Simulation summary

Within GW (G₀W₀@PBE), HgSe in P3$_{2}$21 is found to have a theoretical energy band gap of 2.03 eV. Experiment gives HgSe (F-43m) a band gap of 0.0 eV (zero-gap material).

Within GGA-PBE, YRu$_{3}$Si$_{2}$ in P6/mmm (-1% isotropic strain within the (0001) plane) (remark: doubtful: the k-mesh, or the interpolation on it, may be too coarse) is found to have a density of electronic states g(E) within roughly 0.2 eV on either side of the Fermi level of 0.953 states/eV per atom.

Within GGA-PBE, NiAs-type NiTe in P63/mmc (-0.5% biaxial strain in the (0001) plane) (remark: doubtful) is found to have a mean Fermi speed of 4.912 10⁵ m/s.

AgCu$_{3}$O$_{2}$ in R$\bar{3}$m (under 8 GPa pressure) was studied in GGA-PBEsol, where its lattice parameter a equals 5.405 Å, its theoretical density equals 7.162 g/cc, its avg. NN distance r$_{NN}$ equals 1.861 Å, its shortest Ag–neighbor distance in the first coordination shell equals 2.110 Å, its d$_{max}$ from Ag to its first coordination shell equals 2.110 Å and its volume strain ε$_{V}$ equals -7.260 %.

LaCu$_{2}$ in P6/mmm (under 1.5 GPa pressure) was studied in GGA-PBEsol, where its volume strain ε$_{V}$ equals -2.211 %.

ε-Au$_{3}$In (uniaxially strained by +0.8% along [100]) was studied in GGA-PBEsol, where its lattice parameter a equals 4.744 Å, its length of lattice vector b equals 5.876 Å, its lattice parameter c equals 5.137 Å, its theoretical density equals 16.36 g/cc, its avg. NN distance r$_{NN}$ equals 2.917 Å and its shortest In–neighbor distance in the first coordination shell equals 2.915 Å. Measurements on Au3In (Pmmn) find a = 4.746, b = 5.864, c = 5.168 Å (X-ray diffraction, on the paper's own axes).

Within GGA-PBEsol, ordered ZnS$_{0.5}$Se$_{0.5}$ in P3m1 is found to have a cell volume per atom of 20.8 Å³ per atom.

Within GGA-PBEsol, CrMo5N6 in P-3m1 is found to have a theoretical energy band gap of 0.00 eV.

Within GGA-PBEsol, Cd$_{3}$S$_{2}$Se in P$\bar{3}$m1 (+0.5% isotropic strain within the (10$\bar{1}$0) plane) is found to have a DOS(E$_{F}$) of 0.114 states/eV per atom, a strain energy E$_{s}$ of 0.411 meV per atom and an average in-plane normal stress (+ tensile, − compressive) of 0.618 GPa.

Ge$_{3}$C in P$\bar{4}$m2 was studied in optB86b-vdW, where its density of electronic states g(E) within roughly 0.2 eV on either side of the Fermi level equals 0.122 states/eV per atom.

Within LDA, PbCd$_{2}$F$_{6}$ in I4/mmm is found to have a m$_{h}$* (harmonic average over directions) of 3.785 m_0.

Within GW (G₀W₀@PBE), ordered AlP$_{0.5}$Sb$_{0.5}$ in P3m1 (-3% uniaxial deformation along [11$\bar{2}$0], cell otherwise fixed) is found to have a theoretical smallest valence-to-conduction band gap at the same k-point of 0.966 eV.

PtIr$_{3}$GeSi$_{3}$ in Pm was studied in GGA-PBEsol, where its cell volume per atom equals 14.6 Å³ per atom.

PbSi7C4 in P3m1 was studied in r²SCAN (remark: doubtful: it includes the strain energy of another functional's geometry), where its formation enthalpy equals 0.16 eV atom⁻¹.

Within r²SCAN, WVS3Se in P3m1 is found to have a net magnetization of 0.16 μ_B/atom.

Within r2SCAN+D4, Eu$_{3}$Sb$_{5}$O$_{12}$ in I$\bar{4}$3m is found to have a net magnetization of 0.90 μ_B/atom.